{"compound": "ordered W0.6Mo0.4", "system": "(100) surface slab, ~13 Å thick ({211} of the parent cubic lattice)", "method": "r²SCAN+rVV10", "work function φ [eV]": 4.46}
{"compound": "AuPd", "space_group": "R-3m, #166", "system": "+0.8% biaxial strain in the (0001) plane ({111} of the parent cubic lattice)", "method": "revPBE", "remark": "doubtful", "density of states within about 0.4 eV of the Fermi energy [states/eV per atom]": 0.623}
{"compound": "Ca4P2O", "space_group": "I4/mmm", "system": "(100) surface, 11.3 Å film", "method": "r2SCAN", "average nearest-neighbor distance [angstrom]": 2.509, "vertical distance between the film's topmost and bottommost nuclei [angstrom]": 9.457, "shortest interatomic distance [angstrom]": 2.243}
{"compound": "ordered Hg0.8Zn0.2Te", "space_group": "I-4m2, #119", "system": "(1 0 0) surface, 7.0 Å thick film", "method": "PBE", "surface energy per unit area [J/m²]": 0.15}
{"compound": "alpha-GaF3", "method": "rVV10", "volume [Å^3/atom]": 11.7, "experiment": "volume 11.77 Å³/atom (293 K, diffraction)"}
{"compound": "Sn2GeSe6", "space_group": "C2/m, #12", "system": "freestanding sheet, 2 ML", "method": "r²SCAN+D3(BJ)", "ionization potential (IP) [eV]": 6.12}
{"compound": "HfZrS4", "space_group": "P2/m", "system": "sheet, 2 layers", "method": "PBE+D3(BJ)", "ionization potential (IP) [eV]": 6.35}
{"compound": "WMoS3Se", "space_group": "Pm", "system": "sheet, 1 layer", "method": "PBE+D3(BJ)", "formation energy from the elements [eV per atom]": -0.79}
{"compound": "β-Si3N4", "space_group": "P63/m", "system": "neutral N vacancy (site 1 of 2), 42-atom cell", "method": "PBEsol", "net spin magnetisation per cell [μ_B]": 1, "largest local spin magnetic moment μ_spin [μ_B]": 0.049}
{"compound": "BaNCSCl", "space_group": "P2_1/m, #11", "system": "(0 1 0) surface, 6.9 Å thick film", "method": "PBEsol", "ionization potential (IP) [eV]": 5.42}
{"compound": "ScGaAl2O6", "space_group": "R3", "method": "MACE-MPA-0+D3(BJ) (machine-learned potential)", "formation energy from the elements [eV per atom]": -3.06}
{"compound": "Ti2AgNaRb2O6", "space_group": "C2, #5", "method": "PBEsol", "compression modulus [GPa]": 69}
{"compound": "HfNI", "space_group": "R-3m, #166", "system": "freestanding sheet, 1 layer thick", "method": "r2SCAN", "E_vac − E_CBM [eV]": 4.02}
{"compound": "ordered PbGeS0.5SeTe0.5", "system": "freestanding sheet", "method": "PBE", "remark": "doubtful", "E_vac − E_CBM [eV]": 3.25}
{"compound": "scheelite SrWO4", "space_group": "I41/a", "system": "neutral W interstitial, 24-atom cell", "method": "PBE", "calculated largest spacing between adjacent energy levels near the Fermi level [eV]": 2.038, "calculated energy separation between the highest filled and lowest empty states [eV]": 1.191}
{"compound": "WS2", "system": "freestanding sheet", "method": "HSE06", "ionization potential (IP) [eV]": 6.11}
{"compound": "fergusonite TaYO4", "space_group": "C2/c, #15", "method": "MACE-MPA-0+D3(BJ) (machine-learned potential)", "volume [Å^3/atom]": 12.4, "experiment": "TaYO4 (P2/c): volume 12.25 Å³/atom (diffraction)"}
{"compound": "Ti2RbCP", "space_group": "P4mm, #99", "method": "PBEsol", "volume [Å^3/atom]": 22.6}
{"compound": "4H-SnS2", "system": "freestanding sheet, 3 ML", "method": "SevenNet-0+D3(BJ) (machine-learned potential)", "cleavage energy [J/m²]": 0.30}
{"compound": "PtFeSr2O6", "space_group": "P4/mmm, #123", "method": "PBE", "volume [Å^3/atom]": 12.4}
{"compound": "AlSc2", "space_group": "P6_3/mmc, #194", "system": "(11-20) surface, 7.3 Å thick film", "method": "LDA", "work function φ [eV]": 3.99}
{"compound": "Al3PAs2", "space_group": "I-4m2, #119", "system": "(1 0 0) surface, 8.0 Å thick film", "method": "PBEsol+D3(BJ)", "remark": "doubtful: it includes the strain energy of another functional's geometry", "surface energy per unit area [J/m²]": 1.15}
{"compound": "Sn2TiS4Se2", "space_group": "Cm, #8", "system": "freestanding sheet, 1 layer thick", "method": "PBE+D3(BJ)", "formation energy from the elements [eV per atom]": -0.63}
{"compound": "K2MnS2", "space_group": "Ibam", "method": "PBEsol", "calculated largest spacing between adjacent energy levels near the Fermi level [eV]": 0.716, "calculated energy separation between the highest filled and lowest empty states [eV]": 0.716}